Computed values

HSE06 predicts that CsLaTiO4 in P4/nmm has an E_form of -3.00 eV atom⁻¹.

r2SCAN+rVV10 gives KHg2Cl3 in P4/nmm an E_form of -1.17 eV atom⁻¹.

r2SCAN predicts that K2GeF6 in Fm-3m has an E_form of -2.99 eV atom⁻¹. Experimentally, K2GeF6 (P-3m1) has a formation enthalpy of -2603 kJ/mol, or -2.998 eV per atom (at 298 K, by solution calorimetry).

r2SCAN+rVV10 predicts that TiTaO4 in C2/m has an E_form of -3.19 eV atom⁻¹.

r2SCAN gives Li4ZnF6 in P-31m an E_form of -2.97 eV atom⁻¹.

r2SCAN+U gives Cs2Sr2Co2O7 in P-31m an E_form of -1.81 eV atom⁻¹.

r2SCAN+U predicts that Na2VIO7 in P-1 has an E_form of -1.53 eV atom⁻¹.

r2SCAN predicts that MgCuAs in F-43m has an E_form of -0.40 eV atom⁻¹.

r2SCAN+rVV10 predicts that PbTiO3 in R-3 has an E_form of -2.56 eV atom⁻¹. Experiment gives PbTiO3 (P4mm) a formation enthalpy of -1195 kJ/mol (298 K).

r2SCAN predicts that Ca3La2O6 in C2/m has an E_form of -3.29 eV atom⁻¹.

r2SCAN+U gives CdNi2F9 in P1 an E_form of -1.84 eV atom⁻¹.

r2SCAN+rVV10 gives LuBiCl6 in Pmn21 an E_form of -1.88 eV atom⁻¹.